First-principles data

At the DFT (r2SCAN) level, SrPd2Sb (space group Pnma) shows a mass density of 7.77 g/cm3, a signed distance to the hull of all other phases (positive above) of 14 meV atom⁻¹, an atomisation energy per atom of 3.97 eV per atom and a Fermi-level density of states of 0.34 per eV per atom.

According to r²SCAN+rVV10, a (101)-oriented surface of CaNb4O8 (space group Cm) has a surface energy per unit area of 1.10 J m-2.

At the G₀W₀@r²SCAN, with the vacuum from r²SCAN level, the (011) surface of Y3SbO7 (space group Cmcm) shows a one-shot GW electron affinity at the most stable facet of 2.21 eV and an IP (G0W0, most stable surface) of 7.72 eV.

At the DFT (r2SCAN) level, Y3Mg2Ru (space group Cmmm) shows a mass density of 4.63 g/cm3, a signed distance to the hull of all other phases (positive above) of 11 meV atom⁻¹, an atomisation energy per atom of 3.90 eV per atom and a Fermi-level density of states of 0.50 per eV per atom.

At the DFT (r2SCAN) level, Ti6GaC (space group R-3) shows a mass density of 4.93 g/cm3, a signed distance to the hull of all other phases (positive above) of 94 meV atom⁻¹, an atomisation energy per atom of 5.20 eV per atom and a Fermi-level density of states of 0.65 per eV per atom.

At the r²SCAN+U level, manganese(IV) oxide (space group Fd-3m) shows a net spin moment of 1.00 μB per atom.

According to r²SCAN+rVV10, MgAuIn (space group P-62m) has an average volume per atom of 19.9 Å³ per atom.

According to DFT (r2SCAN), CaPdPb (space group Pnma) has an average volume per atom of 23.8 Å³ per atom. Experimentally, CaPdPb (P-62m) has a volume of 23.00 Å³/atom (diffraction).